{"compound": "TaS2", "space_group": "R-3m", "method": "vdW-DF2", "remark": "without LO-TO splitting", "highest-frequency Γ mode without LO–TO splitting [cm-1]": 342, "experiment": "TaS2 (2H, P63/mmc): highest zone-centre phonon 404 cm⁻¹ (single crystal, 300 K, Raman spectroscopy)"}
{"compound": "Hg2ZnTe3", "space_group": "C2", "method": "GGA-PBEsol", "ΔH_f [eV atom⁻¹]": -0.16}
{"compound": "Mg7Al", "space_group": "P-6m2", "method": "PET-OMAD-S (machine-learned potential)", "ΔH_f [eV atom⁻¹]": 0.02}
{"compound": "MgO", "system": "two-dimensional structure", "method": "GGA-PBE", "ionization energy [eV]": 4.93}
{"compound": "ordered SrHf0.5Ti0.5O3", "space_group": "I4/m", "system": "biaxial ε_∥ = +2.4%, (110) plane", "method": "GGA-PBEsol", "atomic volume [Å³ per atom]": 13.1}
{"compound": "Mn5O8", "space_group": "C2/m", "method": "RPBE", "maximum local spin moment [μ_B]": 3.460, "experiment": "ordered moment 2.4 μB (for Mn, 9 K, neutron powder diffraction)"}
{"compound": "GeSi3", "space_group": "R3m", "system": "at 1.5 GPa", "method": "Tersoff (force field)", "lowest q = 0 optical phonon frequency ν_opt (minus sign if imaginary) [cm-1]": 144.0}
{"compound": "VSn3S4Se4", "space_group": "P-3m1", "system": "[1-100] axis strained uniaxially by -2%", "method": "PBE+D3(BJ)", "average DOS within approximately ±0.4 eV of the Fermi level [states/eV per atom]": 0.247, "electron spin polarization in an energy window around E_F [%]": 63.95, "maximum local spin moment [μ_B]": 1.246, "ΔE vs. the undeformed cell [meV per atom]": 2.711, "uniaxial stress (+ tensile, − compressive) [GPa]": -1.987}